DFT results

When Al$_{4}$AsP$_{3}$S$_{8}$Se$_{8}$ (space group C2, No. 5) is calculated with PET-OMat-S (machine-learned potential), the enthalpy of formation is -0.45 eV atom⁻¹. When Mo$_{2}$TiSi$_{2}$C$_{5}$ (space group P3m1, No. 156) is calculated with OFR2, the N(E) within ~0.2 eV of E$_{F}$ is 0.434 states/eV per atom. When Ga$_{2}$Ni$_{3}$IrRe$_{2}$ (space group P-4m2, No. 115) is calculated with PBEsol, the incompressibility is 259 GPa. When In2Al3PAs4 (space group Imm2) (+3% biaxial strain in the (001) plane) is calculated with PBEsol, the strain energy per atom is 12.17 meV atom⁻¹ and the direction-averaged in-plane stress σ$_{ip}$ (positive for tension) is 2.602 GPa. When Al$_{4}$FeSc$_{2}$Si$_{2}$ (space group I4/mmm, No. 139) is calculated with PBEsol, the lowest optical phonon frequency at Γ (imaginary shown as negative) is 118.3 cm⁻¹. When PtVTe$_{4}$ (space group P2/m, No. 10) is calculated with rev-vdW-DF2, the average volume per atom is 25.8 Å³/atom. We ran r2SCAN on TaTiVGe$_{3}$ (space group Imm2, No. 44) (at 5 gigapascals) and found that its N(E) within ~0.2 eV of E$_{F}$ is 0.710 states/eV per atom. When WNbTaHfSi$_{2}$ (space group Cm, No. 8) is calculated with PET-MAD-S 1.6 (machine-learned potential), the average volume per atom is 16.1 Å³/atom. When Ni$_{3}$IrV$_{4}$ (space group R-3m, No. 166) (at 6 gigapascals) is calculated with r2SCAN, the N(E) within ~0.2 eV of E$_{F}$ is 0.814 states/eV per atom, the electron spin polarization in an energy window around E$_{F}$ is -24.17 % and the largest single-site spin moment (m$_{max}$) is 1.298 μ_B. When C2H5F6N2Bi (space group P21/c) is calculated with HSE06+D3, the computed band-gap energy is 4.67 eV. When Al$_{2}$HfF$_{8}$ (space group C2/m, No. 12) ((010) biaxial strain, ε = -1%) is calculated with PBEsol (remark: doubtful), the conduction-band effective mass is 4.73 m₀. We ran HSE06 on half-Heusler SnPtMg and found that its enthalpy of formation is -0.77 eV atom⁻¹. When Mo$_{2}$NbS$_{3}$Se$_{3}$ (space group Cm, No. 8) is calculated with GFN1-xTB (tight binding), the average volume per atom is 17.8 Å³/atom. When Zr2VRh3 (space group Immm) is calculated with PET-OMat-S (machine-learned potential), the incompressibility is 171 GPa. We ran HSE06 on ZnSr$_{2}$N$_{2}$O$_{8}$ (space group C2/m, No. 12) and found that its enthalpy of formation is -1.27 eV atom⁻¹. When Bi$_{2}$SiN$_{2}$O$_{2}$ (space group P-3m1, No. 164) is calculated with HSEsol, the computed band-gap energy is 1.80 eV. When Ni$_{2}$CoTa (space group P4/mmm, No. 123) is calculated with HSE06, the N(E) within ~0.2 eV of E$_{F}$ is 0.134 states/eV per atom, the polycrystalline shear modulus in the Voigt-Reuss-Hill approximation is 125.2 GPa, the Young's modulus E in the Hill approximation is 322.6 GPa, the elastic stiffness c11 is 379.5 GPa, the elastic stiffness c12 is 212.1 GPa and the elastic stiffness c13 is 176.7 GPa. We ran HSE06+D3 on Sn$_{3}$HfS$_{6}$Se$_{2}$ (space group P3m1, No. 156) ((10-10) biaxial strain, ε = +1.5%) and found that its computed band-gap energy is 1.13 eV. When SnPb$_{7}$S$_{6}$Se$_{2}$ (space group P2/m, No. 10) is calculated with MACE-MPA-0 (machine-learned potential), the enthalpy of formation is -0.53 eV atom⁻¹. We ran MS-PBEl on RuZrTi$_{2}$N$_{4}$ (space group P-6m2, No. 187) and found that its computed band-gap energy is 0.00 eV. When Al$_{2}$LaSi$_{2}$ (space group P-3m1, No. 164) is calculated with HSE06 (remark: doubtful: it includes the strain energy of another functional's geometry), the enthalpy of formation is -0.48 eV atom⁻¹. When InCs$_{2}$Sb (space group P2$_{1}$/m, No. 11) is calculated with AM05, the m$_{h}$* (harmonic average over directions) is 0.968 m₀. In experiments on C6N12O16 (P21/c) at ambient pressure, the volume is 12.14 Å³/atom (298 K, diffraction). We ran HSE06+D3 on C6N12O16 (space group P21/c) (at 1 GPa) and found that its average volume per atom is 11.3 Å³/atom. When CdZnTe2 (space group Fdd2) is calculated with bond-order (force field), the average volume per atom is 30.5 Å³/atom. We ran r2SCAN on Mn$_{2}$Ba$_{3}$S$_{6}$ (space group I4/mmm, No. 139) (AFM stacking of FM (110) layers) and found that its magnetic moment per atom is 0.00 μB/atom. We ran PBEsol on CaSrNI (space group P6$_{3}$mc, No. 186) and found that its speed of sound (shear waves, polycrystal) is 2.583 km s⁻¹ and its elastic Debye temperature θ$_{D}$ is 295.7 K. In the lab, unstrained CdTe (F-43m) shows a band gap of 1.5 eV (bulk). We ran HSE12s on cinnabar CdTe (space group P3$_{1}$21, No. 152) ([11-20]–[0001] shear strain: +2.4%) and found that its computed band-gap energy is 1.12 eV. When IrFe$_{6}$Si (space group R-3m, No. 166) is calculated with r²SCAN+rVV10, the magnetic moment per atom is 2.10 μB/atom. We ran r2SCAN on Au$_{6}$Ba$_{2}$SiGe (space group P4mm, No. 99) and found that its a-axis lattice constant is 6.599 Å, its c is 5.324 Å, its D$_{calc}$ is 11.15 g/cm^3, its average nearest-neighbour interatomic distance is 2.672 Å, its minimum distance from Si to its nearest neighbors is 2.429 Å and its maximum first-shell bond length around silicon is 2.502 Å. We ran PBEsol on CdTl$_{2}$CaF$_{6}$ (space group P4/mmm, No. 123) (at 3 gigapascals) and found that its average volume per atom is 16.5 Å³/atom. We ran r2SCAN on Mn$_{3}$MoHf$_{2}$ (space group R-3m, No. 166) (remark: doubtful) and found that its magnetic moment per atom is 0.65 μB/atom. When AgAu$_{2}$Sb (space group P4/mmm, No. 123) is calculated with r2SCAN, the enthalpy of formation is 0.06 eV atom⁻¹.